tetragonal SrC2 (I4/mmm) by DFT (LDA) -> volume 17.7 A^3/atom [measured: volume 19.09 Å³/atom (diffraction)]
LaAgZnIn (F-43m, no. 216) by DFT-r2SCAN -> volume 22.6 A^3/atom
MoW2N6 (C222, no. 21), at 1.5 GPa by r2SCAN+D3(BJ) -> volume 20.2 A^3/atom
Ni5GeSi (P4/mmm, no. 123) by DFT-HSE06 -> volume 11.4 A^3/atom
Ag2ZnSiTe4 (I-4, no. 82) by DFT-PBEsol -> volume 28.9 A^3/atom
CoPt2Ni (P4/mmm, no. 123) by EAM (force field) -> volume 12.8 A^3/atom
CsKIn2O2 (Cm) by PET-OMat-S (machine-learned potential) -> volume 26.8 A^3/atom
CrFe2Si (I4/mmm, no. 139) by MACE-MPA-0 (machine-learned potential) (remark: doubtful) -> volume 10.8 A^3/atom
BaPbI (R-3m) by MACE-MPA-0+D3(BJ) (machine-learned potential) -> volume 42.6 A^3/atom
CdHg3S3Te (R3m) by HSE12+SOC -> volume 27.7 A^3/atom
ZrNbAlC (P63mc) by r2SCAN-L -> volume 15.8 A^3/atom
NaIrTe2 (P63/mmc), -1.5% biaxial strain in the (0001) plane by DFT-PBEsol -> volume 25.4 A^3/atom